We ran PBEsol on the (11-20) surface of ilmenite-type ZnGeO3 (space group R-3) (10.0 Å film) (remark: doubtful: the cells may differ in a second way, such as a distortion that only some of them made, so their differences needn't come from the stated change) and found that its E_vac − E_CBM is 5.4 eV.

When the (11-20) surface of GeSi5C2 (space group R3m) (8.2 Å film) is calculated with PBE+D3(BJ) (remark: doubtful: it includes the strain energy of another functional's geometry), the surface energy is 1.0 J/m².

We ran PBE on a sheet of GeSb2Te4 (remark: doubtful) and found that its E_vac − E_CBM is 4.6 eV.

We ran PBEsol on the (110) surface of B2 CoFe (space group Pm-3m) (9.9 Å film) and found that its mean NN distance is 2.397 angstrom, its z_max − z_min of the slab's atomic positions is 8.017 angstrom and its min. internuclear distance is 2.340 angstrom.

We ran PBE on a (110)-oriented CuMnZn2 surface (space group P4/mmm) (t_film = 5.8 Å) and found that its WF is 4.3 eV.

We ran rSCAN on ordered Hg0.5Zn0.5S0.5Se0.5 (space group R3m) and found that its theoretical largest E_g near the Fermi energy is 0.520 eV and its theoretical gap between the highest occupied and lowest unoccupied levels is 0.520 eV.

We ran r²SCAN+SOC on HfMoN2 (space group P-6m2) and found that its DOS within ~0.4 eV of E_F is 0.534 states/eV per atom.

We ran PBE on face-centered cubic Au and found that its volume is 18 Å³/atom. In experiments on it, the volume is 16.96 Å³/atom (diffraction).

When a (0001)-oriented In2S3 surface (space group R-3c) (t_film = 11.7 Å) is calculated with PBE+D3(BJ), the E_vac − E_CBM is 6.0 eV.

We ran PBE on Li-site Pb (next to 5 Li and 4 N) in Li16N8Nb2O (space group R-3) (site fraction 1/16) (remark: doubtful: the moment doesn't fit the electron count, so bands are partly filled on this k-mesh) and found that its theoretical largest E_g near the Fermi energy is 0.890 eV and its theoretical gap between the highest occupied and lowest unoccupied levels is 0.000 eV.

When a (010)-oriented Mo3Nb2 surface (space group C2/m) (t_film = 13.5 Å) is calculated with PBEsol, the theoretical band gap is 0.0 eV.

We ran PBE on TiAlC2 (space group R-3m) and found that its lattice parameter a is 3.076 angstrom, its lattice constant c is 14.68 angstrom, its D_calc is 4.096 g cm⁻³, its mean NN distance is 2.154 angstrom and its min. internuclear distance is 2.151 angstrom.

When S2Se (space group C2) is calculated with LDA (remark: doubtful: the cell and its end members may not have kept one structure), the enthalpy of mixing ΔH_mix with respect to pure P3221 selenium and P3221 sulfur is 21.84 meV/atom.

When the (100) surface of Ti3CN2 (space group C2/m) (4.5 Å film) is calculated with LDA, the WF is 4.1 eV.

When a neutral Ga vacancy (next to 1 Ga, 2 S and 1 Se) in a sheet of ordered GaSe0.5S0.5 (36-site supercell) is calculated with PBE (remark: doubtful), the E_vac − E_VBM is 5.8 eV.

We ran HSE06 on a (110)-oriented zinc-blende InN surface (t_film = 5.3 Å) and found that its theoretical band gap is 1.4 eV. When bulk InN (zincblende, F-43m) is measured, the band gap is 0.61 eV (direct).